At the DFT (LDA) level, zinc-blende ZnS (space group F-43m) shows a calculated direct gap E_g,dir of 2.373 eV. Experiment gives it a band gap of 3.6 eV (sphalerite, at Γ).

According to vdW-DF-C09, ordered Sn0.5Ge0.5N (space group Ima2, #46) has a calculated direct gap E_g,dir of 1.465 eV.

According to PBE+D3(BJ), β-Sn3N4 (space group P63/m) (remark: doubtful: the gap is so narrow that the bands may be crossed or inverted) has a calculated direct gap E_g,dir of 0.027 eV. Experimentally, Sn3N4 (Fd-3m) has a band gap of 1.6 eV (powder, soft X-ray absorption and emission spectroscopy).

According to HSEsol, H2YGaO4 (space group Pm, #6) (-3% biaxial strain in (001), no Poisson relaxation) has a calculated direct gap E_g,dir of 5.236 eV.

At the LDA (VWN) level, 4H-SnS2 (space group P63mc) (+1.6% biaxial strain in the (0001) plane) shows a calculated direct gap E_g,dir of 1.098 eV. In experiments on unstrained SnS2 (CdI2 type, P-3m1), the smallest direct gap is 2.88 eV (single crystal, forbidden direct transitions, optical absorption).

According to DFT (PBE), AlSb has a calculated direct gap E_g,dir of 1.255 eV. Experimentally, it has a smallest direct gap of 2.3 eV (zincblende, 295 K, critical point E0, electroreflectance).

At the DFT (PBE) level, GaInAlN3 (space group I4mm, #107) (fixed ScInGaN3 cell) shows a calculated direct gap E_g,dir of 0.866 eV.

According to DFT (PBEsol), Ba2SrO3 (space group P-3m1) (at 3 GPa) has a calculated direct gap E_g,dir of 2.143 eV.